Simulation summary

compound & space group & system & theory & remark & result & observed \\
\hline
epsilon-FeSi & P213 & - & B3LYP & - & elastic constant C33 253 GPa; elastic constant C44 120 GPa; elastic constant C66 120 GPa & C44 = 125.2 GPa (single crystal, 300 K) \\
demicheleite-(Cl) (BiSCl) & - & - & revTPSS & - & calculated smallest direct gap 2.12 eV & band gap = 1.89 eV (experimental value quoted from Springer Materials) \\
potassium gadolinium fluoride K3GdF6 & P21/c & - & HSEsol & - & length of lattice vector a 6.305 angstrom; lattice parameter b 6.558 angstrom; lattice parameter c 10.860 angstrom; interaxial angle β 124.08 ° & a = 6.376, b = 6.592 Å (single crystal, single-crystal X-ray diffraction, on the paper's own axes) \\
intermetallic TmAu2 & I4/mmm & - & optB88-vdW & - & formation energy from the elements -0.96 eV/atom & - \\
tungsten oxide W10O29 & P2/m & - & optB86b-vdW & - & atomic volume 14.0 Å³/atom & volume = 13.67 Å³/atom (diffraction) \\
double perovskite Ba2YbTaO6 & - & - & DFT-r2SCAN & - & local spin moment on Yb 0.94 μ_B & - \\
cesium copper iodide Cs3Cu2I5 & Pnma & - & DFT-r2SCAN & - & length of lattice vector a 10.297 angstrom; lattice parameter b 11.751 angstrom; lattice parameter c 14.427 angstrom & a = 10.174, b = 11.653, c = 14.362 Å (diffraction, on the paper's own axes) \\
CdI2-type MgI2 & - & - & DFT-r2SCAN & - & formation energy from the elements -1.24 eV/atom & formation enthalpy = -86 kcal/mol (298 K) \\
chromium chloride CrCl2 & Pnnm & - & r2SCAN+D4 & in its own antiferromagnetic order & net magnetization 0.00 μB/atom & - \\
orthopyroxene-type MnGeO3 & - & - & vdW-DF2 & - & calculated smallest direct gap 0.16 eV & - \\
Cd4As2Br3 & Pa-3 & - & SCAN & - & calculated smallest direct gap 1.41 eV & - \\
filled skutterudite CeFe4P12 & Im-3 & - & rev-vdW-DF2 & - & shear modulus (isotropic average) 136 GPa; orientation-averaged Young's modulus 319 GPa; Poisson's ratio of a randomly oriented polycrystal 0.173; elastic constant C11 359 GPa; elastic constant C12 64.4 GPa; elastic constant C13 64.4 GPa & - \\
pyrite-type RuS2 & - & - & HSEsol & - & calculated smallest direct gap 2.30 eV & smallest direct gap = 1.85 eV \\
potassium telluride K2Te & Fm-3m & - & PBE+D3 & - & atomic volume 44.0 Å³/atom & volume = 45.15 Å³/atom (diffraction) \\
CeTe3 & Cmcm & - & r2SCAN+D4 & - & atomic volume 31.8 Å³/atom & CeTe3 (Ama2): volume = 31.13 Å³/atom (diffraction) \\
C14 ScFe2 & P63/mmc & - & r2SCAN+D4 & - & local spin moment on Sc 0.72 μ_B; local spin moment on Fe 2.46 μ_B & - \\
xenotime YPO4 & I41/amd & - & r2SCAN0 & - & calculated smallest direct gap 9.29 eV & optical gap = 8.55 eV (powder, 7 K, exciton peak in VUV luminescence excitation spectrum) \\
6H-perovskite Ba3MgSb2O9 & - & - & HSE06+D3 & - & length of lattice vector a 5.783 angstrom; lattice parameter c 14.290 angstrom & a = 5.844, c = 14.409 Å (diffraction) \\
ilmenite MgTiO3 & - & - & PBE+D3 & - & frequency of the highest optical mode at Γ with LO–TO splitting 794 cm^-1 & - \\
cubic Hf3N4 & I-43d & - & r2SCAN, corrected for spin-orbit coupling & - & formation energy from the elements -1.78 eV/atom & - \\
LiAl(PO4)(OH) & P-1 & - & DFT-PBE & of the electrons alone, at long wavelengths & refractive index n 1.66; birefringence 0.0321 & refractive index = 1.629 (at 589 nm, middle principal value) \\
thallium lead iodide TlPbI3 & Cmcm & - & DFT-HSE06 & - & atomic volume 43.0 Å³/atom & volume = 40.81 Å³/atom (diffraction) \\
spinel CdFe2O4 & Fd-3m & - & DFT-PBE & - & local spin moment on Fe 3.62 μ_B & - \\
cristobalite-like BPO4 & - & - & DFT-r2SCAN & - & εs 4.8 & - \\
iron arsenide Fe2As & P4/nmm & - & OFR2 & - & local spin moment on Fe 2.59 μ_B & ordered moment = 1.28 μB (Cu2Sb type, for Fe, M(I) site) \\
delafossite CuGaO2 & - & - & rev-vdW-DF2 & without LO-TO splitting & highest optical phonon frequency at Γ 690 cm^-1 & highest zone-centre phonon = 729 cm⁻¹ (rhombohedral delafossite, Raman spectroscopy) \\
α-SnO & P4/nmm & - & DFT-PBEsol & - & length of lattice vector a 3.806 angstrom; lattice parameter c 4.751 angstrom & a = 3.802, c = 4.836 Å (litharge type (B10), 299 K) \\
Ruddlesden-Popper Sr2TiO4 & - & - & r2SCANh & - & εs 55.4 & static permittivity = 50 \\
wolframite InTaO4 & P2/c & - & r2SCANh & - & elastic constant C33 325 GPa; elastic constant C44 82.3 GPa; elastic constant C66 78.3 GPa & - \\
spinel CdCr2S4 & Fd-3m & - & DFT-PBEsol & - & atomic volume 18.7 Å³/atom & volume = 19.05 Å³/atom (diffraction) \\
potassium bismuth selenide KBiSe2 & R-3m & structure from r2SCAN with the rVV10 vdW correction & QSGW & - & calculated band gap 2.21 eV & band gap = 1.09 eV (powder, diffuse reflectance) \\
rutile MnF2 & P42/mnm & - & PBE+U & - & formation energy from the elements -3.03 eV/atom & formation enthalpy = -795.5 kJ/mol (298 K) \\